DFT results

| Formula | Space group | Method | Remark | Result | experiment |
|---|---|---|---|---|---|
| AlB2-type HfB$_2$ | P6/mmm, No. 191 | revPBE+D3 | - | cell volume per atom 9.6 Å³ per atom | volume = 9.90 Å³/atom (diffraction) |
| chrysoberyl (Al$_2$BeO$_4$) | - | HSEsol | - | calculated band gap E$_g$ 8.48 eV | band gap = 9.0 eV (chrysoberyl, single crystal) |
| CsCl-type PdLu | Pm$\bar{3}$m, No. 221 | vdW-DF-cx | - | lattice constant a 3.394 angstrom | a = 3.422 Å (diffraction) |
| monoclinic TaCl$_4$ | C2/m, No. 12 | BEEF-vdW | - | lattice constant a 12.520 angstrom; unit cell dimension b 6.881 angstrom; length of lattice vector c 8.437 angstrom; angle between the a and c axes 130.92 degrees | a = 11.898, b = 6.775, c = 8.145 Å (diffraction cell quoted from ICSD 402406, on the paper's own axes) |
| monoclinic AuTeI | P2$_1$/c, No. 14 | PBE0 | - | cell volume per atom 36.5 Å³ per atom | volume = 32.36 Å³/atom (diffraction) |
| tetragonal Ni$_2$LuB$_2$C | I4/mmm, No. 139 | revPBE | - | formation energy -0.47 eV per atom | - |
| cubic KF | Fm$\bar{3}$m, No. 225 | revPBE+D3 | - | K$_0$ 28 GPa | bulk modulus = 34.2 GPa (4.2 K) |
| orthorhombic Bi$_3$CsSe$_5$ | Pnma, No. 62 | SCAN | - | cell volume per atom 33.0 Å³ per atom | volume = 32.86 Å³/atom (293 K, diffraction) |
| cubic Tl$_2$O$_3$ | Ia$\bar{3}$, No. 206 | revPBE+D3 | - | cell volume per atom 15.3 Å³ per atom | volume = 14.62 Å³/atom (diffraction) |
| marcasite-type OsSb$_2$ | - | BEEF-vdW | - | cell volume per atom 22.4 Å³ per atom | volume = 20.95 Å³/atom (diffraction) |
| chalcopyrite AgInSe2 | I-42d | PBE+D3 | - | formation energy -0.35 eV per atom | formation enthalpy = -241.8 kJ/mol |
| cubic ThO$_2$ | - | PET-OMATPES (a learned potential that was trained on r²SCAN), at its own relaxed structure and not DFT's | - | cell volume per atom 14.6 Å³ per atom | volume = 14.63 Å³/atom (diffraction) |
| hexagonal La2O2S | P-3m1 | vdW-DF3-opt2 | - | cell volume per atom 19.5 Å³ per atom | volume = 19.70 Å³/atom (diffraction) |
| orthorhombic Ru$_3$Ba$_4$O$_{10}$ | Cmce, No. 64 | vdW-DF2 | - | K$_0$ 92 GPa | bulk modulus = 113.3 GPa (X-ray diffraction to 5.4 GPa) |
| rock-salt ZrC | - | vdW-DF2 | - | isotropic modulus of rigidity 147 GPa; effective isotropic Young modulus Y 355 GPa; isotropic Poisson's ratio 0.203; elastic stiffness constant C$_{11}$ 399 GPa; elastic stiffness constant C$_{12}$ 99.3 GPa; elastic stiffness constant C$_{13}$ 99.3 GPa | shear modulus = 173 GPa (298 K), Young's modulus = 382 GPa (cubic, 293 K), Poisson's ratio = 0.2 (face-centred cubic), C11 = 472 GPa (cubic, single crystal, 298 K), C12 = 100 GPa (rock salt (B1)) |
| orthorhombic CsPbBr3 | Pnma | r²SCAN+D3 | - | ε$_∞$ 4.06 | - |
| B2 RhAl | Pm-3m | r²SCAN | - | lattice constant a 2.977 angstrom | a = 2.981 Å (B2) |
| TiOCl | Pmmn | LDA | - | total magnetic moment per atom 0.00 Bohr magnetons per atom | - |
| Na2SO3 | P-3 | PBE0 | - | formation energy -1.72 eV per atom | formation enthalpy = -1100.8 kJ/mol (298 K) |
| monoclinic Nb$_2$Rb$_3$AsSe$_{11}$ | Cc, No. 9 | HSE06+D3 | - | cell volume per atom 27.2 Å³ per atom | volume = 29.12 Å³/atom (diffraction) |
| A7 Sb | - | optB86b-vdW | - | elastic stiffness constant C$_{33}$ 44.9 GPa; elastic stiffness constant C$_{44}$ 35.9 GPa; elastic stiffness constant C$_{66}$ 36.7 GPa | C33 = 42.7 GPa (trigonal, single crystal, 298 K, adiabatic), C44 = 39.3 GPa (single crystal, 295 K), C66 = 34.2 GPa (single crystal, ultrasonic pulse echo) |
| InTe | Fm-3m | HSE06+D3 | without LO-TO splitting | ω$_{max}$(Γ) 96 1/cm | - |
| hcp Tc | - | MS2 | - | isotropic modulus of rigidity 136 GPa; effective isotropic Young modulus Y 359 GPa; isotropic Poisson's ratio 0.317; elastic stiffness constant C$_{11}$ 523 GPa; elastic stiffness constant C$_{12}$ 260 GPa; elastic stiffness constant C$_{13}$ 196 GPa | shear modulus = 123 GPa (hcp, polycrystal, 298 K), Young's modulus = 322 GPa (hcp), Poisson's ratio = 0.31 (hcp) |
| orthorhombic BiCu$_3$O$_8$Se$_2$Cl | Pmmn, No. 59 | GGA-PBEsol | - | cell volume per atom 14.7 Å³ per atom | volume = 14.73 Å³/atom (diffraction) |